Calculated properties

formula & symmetry & case & method & remark & calculated E_g [eV] & observed \\
\hline
Mg3HgSe3Te & P3m1, #156 & under biaxial strain of -2.4% in the (11-20) plane & hybrid DFT (HSE06) & - & 1.3 & - \\
B1 sodium bromide & - & - & DFT-LDA & - & 3.9 & band gap 7.5 eV (rock-salt, approximate) \\
tellurium (Te) & P3121, #152 & - & vdW-DF3-opt1 & doubtful: it relaxed to a cell whose proportions differ from the given one's by over 8% & 0.0 & band gap 0.33 eV \\
OsInOCl4 & C2/m & - & DFT-LDA & - & 0.0 & - \\
monoclinic AlNbO4 & C2/m & -2% biaxial strain in the (001) plane & DFT (PBEsol) & - & 3.6 & - \\
Sc5C3N & P63mc, #186 & applied [0001]–[1-100] shear of +1.5% & HSEsol & - & 0.6 & - \\
chalcopyrite magnesium silicon arsenide & I-42d, #122 & under 0.5 GPa & B1WC & - & 1.9 & MgSiAs2 (I-42d) at ambient pressure: optical gap 1.83 eV (at an unstated temperature) \\
V2YLaO8 & I-4, #82 & under biaxial strain of -2% in the (100) plane & hybrid DFT (HSE06) & - & 4.3 & - \\
RbKCdTe2 & I-4m2 & - & r2SCAN+D4 & - & 1.0 & - \\
tetradymite (Bi2Te2S) & - & applied [11-20]–[0001] shear of +1.2% & B3LYP & - & 1.2 & unstrained Bi2Te2S (R-3m): band gap 0.22 eV (polycrystal, from the Seebeck coefficient against temperature) \\
zincblende beryllium monoxide & - & under 8 GPa & B3PW91 & - & 9.1 & BeO (wurtzite, P63mc) at ambient pressure: band gap 10.6 eV \\
BiLaO2Se & I4mm, #107 & cell parameters taken from LaBiO2Te & B3PW91 & - & 2.1 & - \\
TaBiSr2O6 & Fm-3m, #225 & - & PBEsol+SOC & - & 1.8 & - \\
ruthenium monoaluminide (RuAl) & P213, #198 & - & HISS & - & 0.0 & RuAl (Pm-3m): band gap 0 eV (metallic, no gap) \\
AgSr2O2Br & R-3m, #166 & - & hybrid DFT (HSE06) & - & 4.2 & - \\
Zn2RbCsP2 & P-3m1, #164 & - & DFT (PBEsol) & - & 0.5 & - \\
PbSnS4 & P3m1, #156 & 2/2 superlattice & r2SCAN+D3(BJ) & - & 0.7 & - \\
Cd2ZnMgTe4 & Cm, #8 & - & LAK & - & 1.8 & - \\
Ba2VO4 & I4/mmm & - & DFT (r2SCAN) & doubtful: the gap is so narrow that the bands may be crossed or inverted & 0.1 & - \\
Au3RhV4 & I4/mmm, #139 & cell parameters taken from Ta4RhAu3 & DFT (r2SCAN) & - & 0.0 & - \\
In2Y2Se & R-3m, #166 & - & DFT (PBEsol) & - & 0.0 & - \\
Mo3Ge & P4/mmm, #123 & - & hybrid DFT (HSE06) & - & 0.0 & Mo3Ge (Pm-3n): band gap 0 eV (a metal, no gap) \\
MoSi2-type PdZr2 & - & applied [110]–[001] shear of +4.5% & OFR2 & - & 0.0 & - \\
AlFe2Zr2 & Immm, #71 & uniaxial [100] strain of +3% & DFT-LDA & - & 0.0 & - \\
Ti2CN & Pnnm, #58 & - & HSEsol & - & 0.0 & - \\
Ta2NbRu6Pt3 & C2/m & - & WC & - & 0.0 & - \\
Be5CaAs4 & P-3m1, #164 & - & DFT (r2SCAN) & - & 0.6 & - \\
MoRh2Al & I4/mmm & - & HISS & - & 0.0 & - \\
zirconium(IV) selenide (ZrSe2) & P21/m, #11 & - & hybrid DFT (HSE06) & - & 1.3 & ZrSe2 (C6 (CdI2 type), P-3m1): optical gap 1.2 eV (298 K) \\
KRbSe & F-43m & - & hybrid DFT (HSE06) & - & 2.8 & - \\
CaSr2BaTe4 & P2/m, #10 & under biaxial strain of +0.5% in the (100) plane & HISS & - & 2.6 & - \\
CoFCl & P21/m, #11 & - & BEEF-vdW & - & 0.7 & - \\